r2SCAN gives ZrSe$_2$ (P2$_1$/m, #11) an atomic volume of 23.6 A^3/atom.

r2SCAN-L predicts that TlCdRhI$_6$ (P312, #149) has an atomic volume of 39.7 A^3/atom.

r2SCAN+SOC gives ordered Cd$_{0.2}$Hg$_{0.6}$Zn$_{0.2}$Se (Imm2, #44) an atomic volume of 27.7 A^3/atom.

MACE-MPA-0 (machine-learned potential) predicts that Cu$_2$ZnSnS$_2$Se$_2$ (Fmm2, #42) has an atomic volume of 22.1 A^3/atom.

r2SCAN+rVV10 predicts that Na$_3$H$_2$At (I4/mmm, #139) has an atomic volume of 20.6 A^3/atom.

HSE06 predicts that ordered Al$_{0.25}$Ga$_{0.75}$P$_{0.5}$Sb$_{0.5}$ (C2, #5) has an atomic volume of 24.3 A^3/atom.

MS-B86bl predicts that Ba$_2$ZrFeO$_6$ (Fm-3m, #225) (remark: doubtful) has an atomic volume of 13.2 A^3/atom.

PBEsol predicts that In$_6$Bi$_2$SbTe$_2$Se (Cm, #8) has an atomic volume of 28.3 A^3/atom.

LDA gives Rh$_2$In$_3$ (P-3m1, #164) (-0.8% uniaxial deformation along [0001]) an atomic volume of 18.4 A^3/atom.

HSE06 gives Sc$_2$HfS$_4$ (Cmmm, #65) an atomic volume of 19.5 A^3/atom.

LDA gives InGaAs2 (P3m1) an atomic volume of 24.9 A^3/atom.

HSE06 predicts that La$_4$Ga$_2$N (I4/mmm, #139) has an atomic volume of 28.2 A^3/atom.

HSE06 predicts that Ti2Ru3AgAl2 (I-4m2) has an atomic volume of 14.2 A^3/atom.

PET-MAD-S 1.6 (machine-learned potential) gives RhAgCu$_4$ (F-43m, #216) an atomic volume of 12.8 A^3/atom.

MACE-MPA-0 (machine-learned potential) predicts that Rb2Li2SrP2 (R-3m) has an atomic volume of 32.5 A^3/atom.

r2SCAN gives ordered RbInSi$_{0.5}$Ge$_{1.5}$O$_6$ (P1, #1) an atomic volume of 13.6 A^3/atom.

HSE06 gives ordered GaP$_{0.5}$Sb$_{0.5}$ (Cm, #8) an atomic volume of 24.3 A^3/atom.

HSE06 predicts that ordered YSc$_{0.5}$In$_{0.5}$N$_2$ (Pmmm, #47) has an atomic volume of 13.3 A^3/atom.

PET-MAD-S 1.6 (machine-learned potential) predicts that BaSrPBr (R3m, #160) has an atomic volume of 34.6 A^3/atom.

r2SCAN predicts that ZrSi$_3$C$_4$ (P-4m2, #115) has an atomic volume of 11.7 A^3/atom.

PET-MAD-S 1.6 (machine-learned potential) predicts that Si2CGe (Pmm2) (-1.5% uniaxial strain along [010]) has an atomic volume of 15.3 A^3/atom.

HSE06 predicts that L12 Fe3Ga (Pm-3m) (-2% biaxial strain in the (001) plane) has an atomic volume of 12.9 A^3/atom. As measured, unstrained Fe3Ga (Pm-3m) has a volume of 12.45 Å³/atom (diffraction).

r2SCAN predicts that ZnTa2N4 (Fd-3m) has an atomic volume of 11.9 A^3/atom.

MS1 predicts that AuAg (I4$_1$/amd, #141) has an atomic volume of 16.9 A^3/atom.

r2SCAN predicts that SrAg2S2 (I41/amd) (-2% uniaxial strain along [110]) has an atomic volume of 23.7 A^3/atom.

r2SCAN predicts that RbKTl2Au4Te4 (C2/m) has an atomic volume of 31.5 A^3/atom.

HSE06 gives AgAuAs$_2$O$_4$ (Pm, #6) an atomic volume of 15.8 A^3/atom.

r2SCAN gives MgTiN$_2$ (R-3m, #166) (+3% (0001) biaxial strain) an atomic volume of 10.3 A^3/atom.

r2SCAN gives ordered Rb$_{0.5}$Na$_{0.5}$InBr$_2$ (P2/m, #10) an atomic volume of 35.6 A^3/atom.

PET-OMAD-S (machine-learned potential) predicts that Al$_6$P$_2$AsSb$_3$ (P3m1, #156) (+3% (11-20) biaxial strain) has an atomic volume of 25.9 A^3/atom.

r2SCAN gives SrHfN2 (P4/nmm) an atomic volume of 16.7 A^3/atom.

PET-OMat-S (machine-learned potential) predicts that RbBrF$_6$ (R-3m, #166) (-1.5% (10-10) biaxial strain) has an atomic volume of 17.6 A^3/atom.